Computed values

Task: estimate the r²SCAN result for a Li–O defect pair (Li_Ga–O_N) in hexagonal gallium mononitride.
Answer: E_bind (Li_Ga^{×} + O_N^{•} ⇌ (Li_Ga–O_N)^{•}, positive if bound) 0.90 eV, E_bind (Li_Ga′ + O_N^{•} ⇌ (Li_Ga–O_N)^{×}, positive if bound) 1.27 eV and E_bind (Li_Ga′′ + O_N^{•} ⇌ (Li_Ga–O_N)′, positive if bound) 1.69 eV

Q: What does r²SCAN give for Cu2PrBa2TlO7(100) (P4/mmm, no. 123) (top layer Tl0.5Cu2O3 (out of TlCu2O4), then Ba2PrO3, from the bulk band edges) (remark: 4f levels left out)?
A: The electron affinity (EA) is 5.21 eV.

Q: What does r²SCAN give for Cr2BiCaO8 (I-4m2, no. 119)?
A: The formation enthalpy is -2.09 eV atom⁻¹.

Task: estimate the r²SCAN result for TiSi2-type titanium digermanide(010) (top layer Ge, then Ti).
Answer: outward shift δz of outer Ge atoms with respect to mid-slab -0.13 Å

Experimentally, SrTiO3 (cubic perovskite, Pm-3m) has an ionisation energy of 7.5 eV ((001) face, photoelectron spectroscopy).
Q: What does r²SCAN give for the (121) surface plane of strontium titanium trioxide (SrTiO3) (Imma, no. 74) (top layer O, then SrTiO, from the bulk band edges)?
A: The ionization energy is 6.42 eV.

Q: What does r²SCAN give for Zn migration by the interstitial mechanism in HfZrO4 (Pc) (ordered ferroelectric, charge 0)?
A: The migration energy barrier along the [1 0 0] direction is 1.67 eV, the upper-bound migration energy E_m parallel to the (0 1 0) plane is 1.84 eV and the upper-bound migration barrier for 3D percolation is 2.11 eV.

Task: estimate the r²SCAN result for Ga4As3P(110) (P-43m, no. 215) (top layer Ga2As2, then Ga2AsP, from the bulk band edges).
Answer: ionization energy 5.20 eV

Task: estimate the r2SCAN+rVV10 result for PtTa2Se7 (C2/m, no. 12).
Answer: computed E_g (monolayer) 0.00 eV

Q: What does r2SCAN+rVV10 with HSE06 band edges give for In-site Sn (Sn_In) in InBa2SbSe5 (Cmc21, no. 36) (remark: further charges may be stable; By its imaginary polar vibration the perfect crystal would distort at 0 K, and these numbers are for the undistorted form)?
A: The no-phonon line energy for hole trapping by the defect in charge state -1 is 1.06 eV, the reorganization energy for hole capture by the q = -1 defect is 0.50 eV, the average phonon energy ⟨ħω⟩ for hole trapping at a defect of charge -1 is 15 meV, the lower bound on the HR factor for hole capture at charge -1 is 32.4, the ΔE_b (classical, nonradiative hole capture, q = -1) is 0.15 eV and the PL band maximum ħω_max for radiative capture of a VBM hole in charge state -1 is 0.55 eV.

Q: What does r2SCAN with HSE06 band edges give for In-site vanadium in In2Ra2O5 (Ima2, no. 46) (Wyckoff position 4b at (0.25, 0.56, 0.02)) (remark: further charges may be stable)?
A: The number of unpaired spins in charge state +2 is 0.00 and the number of unpaired spins in charge state +1 is 1.

Task: estimate the r2SCAN+rVV10 result for the (001) surface of CdZnSe2 (P-4m2) (ending in half a plane of Zn over Se, from the bulk band edges).
Answer: ionization energy 5.69 eV

Q: What does HSE give for a Ge–Ni defect pair (Ge_Si–Ni_i) in diamond cubic elemental silicon (remark: Ge_Si–Ni_i(0) is lower with its parts further apart)?
A: The net spin magnetic moment m_s at defect charge 0 is 0 μB.

Q: What does r2SCAN with HSE06 band edges give for Si on Al's site in ZnAl10O16 (R3m) (site 3a at 0 0 0.31, in the growth that favours it most) (remark: further charges may be stable)?
A: The formation energy at the VBM for charge state +1 is -2.82 eV.

Q: What does r²SCAN give for L21 AlNi2Sc(100) (top layer half a plane of Ni, then ScAl)?
A: The surface energy per unit area is 2.16 J m⁻².

Q: What does r2SCAN+rVV10 with HSE06 band edges give for F on S's site in LaInGeS4 (P21) (site 2a at 0.01 0.26 0.78, in the growth that favours it most)?
A: The formation energy at the VBM for charge state +1 is 0.50 eV and the formation energy at the VBM for charge state -1 is 2.16 eV.

Task: estimate the r²SCAN result for a substitutionally disordered alloy of CoGa0.733Zr0.267 (Pm-3m, no. 221).
Answer: volume per atom 12.9 Å³/atom